K2AlTlTe4 (I-42m)
functional: PET-OMAD-S+D3(BJ) (machine-learned potential)
isotropic shear modulus μ (Hill approximation): 15.15 GPa
VRH Young's modulus: 37.82 GPa
largest normal-mode wavenumber at the simulation cell's Brillouin-zone center: 290.6 cm-1
mixing enthalpy with respect to I4/mcm KTlTe<sub>2</sub> and I4/mcm KAlTe<sub>2</sub>: 8.579 meV per atom
isotropic Poisson ratio (VRH): 0.248
aggregate compressional wave velocity V<sub>P</sub>: 2.821 km s⁻¹

K5AuI4 (I4/mmm)
functional: r2SCAN meta-GGA
hole effective mass m<sub>h</sub>* harmonically averaged over directions: 7.903 m₀

BeO (P42/mnm)
functional: r2SCAN+D3(BJ)
volume per atom: 7.0 A^3/atom
lab value: volume 6.97 Å³/atom (diffraction)

SrRuRhAs<sub>2</sub> (I-4m2, no. 119)
functional: PET-MAD-S 1.6 (machine-learned potential)
heat of formation: -0.86 eV atom⁻¹

WRuCoIr (Pmmm, no. 47)
functional: HSE06 hybrid DFT
wavenumber of the lowest-lying optical phonon at the Brillouin zone centre (negative if imaginary): 93.09 cm-1

Ti<sub>5</sub>Rh<sub>4</sub>Al (P4/mmm, no. 123)
functional: DFT-LDA
density of states within about 0.2 eV of the Fermi energy: 1.185 states/eV per atom

MgCu2SbS4 (I-42m)
functional: HSE06 hybrid DFT
volume per atom: 21.5 A^3/atom

ordered SrLuCuSe<sub>1.5</sub>S<sub>1.5</sub> (Cm, no. 8), +3% [010] uniaxial strain, lateral dimensions fixed
functional: r2SCAN meta-GGA
E(ε) − E(0): 8.104 meV per atom
σ<sub>uniaxial</sub> (tensile > 0): 3.758 GPa

InAlGa2P2Bi2 (Amm2)
functional: PET-OMat-S (machine-learned potential)
volume per atom: 28.2 A^3/atom

AlSiCN (P3m1), +2.4% biaxial strain in the (0001) plane
functional: HSE06 hybrid DFT
calculated E<sub>g</sub>: 4.64 eV

InSH (P-6m2, no. 187), keeping the LaSH lattice
functional: SG4
density of states within about 0.2 eV of the Fermi energy: 0.443 states/eV per atom
mean Fermi velocity ⟨v<sub>F</sub>⟩: 4.840 10⁵ m/s

NbZnI<sub>4</sub> (C2/m, no. 12), keeping the NbCdI<sub>4</sub> lattice
functional: r2SCAN+rVV10
density of states within about 0.2 eV of the Fermi energy: 0.746 states/eV per atom

SrZn<sub>3</sub> (R-3m, no. 166)
functional: DFT-LDA
remark: doubtful: it includes the strain energy of another functional's geometry
heat of formation: -0.19 eV atom⁻¹

MgBi2O6 (P42/mnm), -1% biaxial strain in the (001) plane
functional: DFT-LDA
volume per atom: 12.5 A^3/atom

Ni3Si (Pm-3m)
functional: OFR2
volume per atom: 10.4 A^3/atom

ordered Sn<sub>0.5</sub>Si<sub>0.5</sub>O<sub>2</sub> (Cmmm, no. 65)
functional: DFT-LDA
bulk modulus: 259 GPa

Ga2Al3N3P2 (R3m), at 7.5 GPa
functional: r2SCAN meta-GGA
length of lattice vector a: 3.334 Å
lattice parameter c: 42.04 Å
calculated density: 3.993 g/cm^3
mean nearest-neighbor separation: 1.974 Å
smallest first-neighbour distance of phosphorus: 2.199 Å
largest P–ligand distance in the first coordination shell: 2.306 Å

Ti<sub>2</sub>CuAl<sub>3</sub> (P3m1, no. 156)
functional: DFT (PBEsol)
remark: without LO-TO splitting
top zone-centre optical mode: 334 cm-1

NaCd<sub>2</sub>InSeS<sub>3</sub> (Cm, no. 8)
functional: DFT (PBEsol)
remark: doubtful
total (electronic + ionic) dielectric constant: 9.0

NaLuPoTe (R3m), 1 + 1 superlattice
functional: DFT (PBEsol)
hole effective mass m<sub>h</sub>* harmonically averaged over directions: 0.228 m₀
isotropic shear modulus μ (Hill approximation): 19.26 GPa
VRH Young's modulus: 47.96 GPa
largest normal-mode wavenumber at the simulation cell's Brillouin-zone center: 152.8 cm-1
isotropic Poisson ratio (VRH): 0.245
aggregate compressional wave velocity V<sub>P</sub>: 2.816 km s⁻¹

RuPtO<sub>4</sub> (Cmmm, no. 65)
functional: r2SCAN meta-GGA
length of lattice vector a: 6.395 Å
unit-cell parameter b: 6.388 Å
lattice parameter c: 3.141 Å
calculated density: 9.323 g/cm^3
mean nearest-neighbor separation: 1.966 Å
mean interatomic distance between platinum and its 6 nearest neighbouring atoms: 1.999 Å

Y3Ru2In (P4/mmm), +1% biaxial strain in the (110) plane
functional: HSE06 hybrid DFT
volume per atom: 22.1 A^3/atom

Sn2SSeTe2 (R3m)
functional: rVV10
heat of formation: -0.09 eV atom⁻¹

LaScNiCu (Amm2, no. 38)
functional: DFT (PBEsol)
remark: doubtful
mean Fermi velocity ⟨v<sub>F</sub>⟩: 2.911 10⁵ m/s